First-principles data

Crystal & Symmetry & Method & Remark & Cell volume per atom [Å³ per atom] & experimental value \\
\hline
diamond (C) & - & optB88-vdW & - & 5.7 & volume 5.67 Å³/atom (323 K, diffraction) \\
Heusler Rh2CuSn & - & vdW-DF3-opt2 & - & 14.7 & volume 14.51 Å³/atom (diffraction) \\
beta-Ga2Se3 & - & HSE06+D3 & - & 23.8 & volume 24.56 Å³/atom (diffraction) \\
orthorhombic Co2Si & - & HSE06+D3 & - & 10.4 & volume 10.89 Å³/atom (diffraction) \\
fcc Cs & - & HSEsol & - & 114.8 & Cs (Im-3m): volume 111.66 Å³/atom (78 K, diffraction) \\
Ba6BiB3S12 & #14 & revPBE & it relaxed far from the starting structure & 27.7 & volume 25.68 Å³/atom (293 K, diffraction) \\
Mn3Sn & P63/mmc & DFT (PBEsol) & - & 13.3 & volume 15.77 Å³/atom (diffraction) \\
NaGe3P3 & #26 & RPBE & - & 24.6 & volume 22.51 Å³/atom (93 K, diffraction) \\
delta-TiH2 & - & LAK & - & 7.3 & volume 7.42 Å³/atom (diffraction) \\
mullite-type BiMn2O5 & - & DFT (PBE) & - & 11.8 & volume 11.59 Å³/atom (diffraction) \\
Cs2Ba3(P2O7)2 & #19 & vdW-DF2 & - & 18.7 & volume 17.60 Å³/atom (296 K, diffraction) \\
monoclinic WO3 & P21/c & DFT (PBEsol) & - & 13.7 & volume 13.22 Å³/atom (diffraction) \\